DFT results

Within SevenNet-l3i5 (machine-learned potential), SnSi2Ge3 in Imm2, #44 is found to have a bulk modulus B of 68 GPa.
BaAl2ZrO6 in P4/mmm was studied in MACE-MPA-0 (machine-learned potential), where its bulk modulus B equals 175 GPa.
Within PET-OMat-S (machine-learned potential), Fe2NiSn in Ama2, #40 is found to have a bulk modulus B of 115 GPa.
Zn6SSe2Te3 in P3m1, #156 was studied in PET-OMat-S (machine-learned potential), where its bulk modulus B equals 49 GPa.
Within DFT (r2SCAN), Mo in Im-3m is found to have a bulk modulus B of 273 GPa. In the lab, it shows a bulk modulus of 261.2 GPa (bcc, polycrystal, 293 K).
Within DFT (PBE), B2 AuMg is found to have a bulk modulus B of 82 GPa.
TcO3 in Pm-3m, #221 was studied in DFT (PBE), where its bulk modulus B equals 212 GPa.
Within SevenNet-0 (machine-learned potential), Zr3NbO8 in Pmm2, #25 is found to have a bulk modulus B of 141 GPa.
Within DFT (PBE), WC-type VN in P-6m2 is found to have a bulk modulus B of 332 GPa. In experiments on VN (Fm-3m), the bulk modulus is 267.7 GPa (film, from elastic constants measured by line-focus acoustic microscopy).
In3NPAs in P3m1 was studied in SevenNet-l3i5 (machine-learned potential), where its bulk modulus B equals 62 GPa.
Within SevenNet-l3i5 (machine-learned potential), zincblende Sn0.5Ge0.5 is found to have a bulk modulus B of 55 GPa.
Within DFT (LDA), RhIr3O8 in Cmmm is found to have a bulk modulus B of 313 GPa.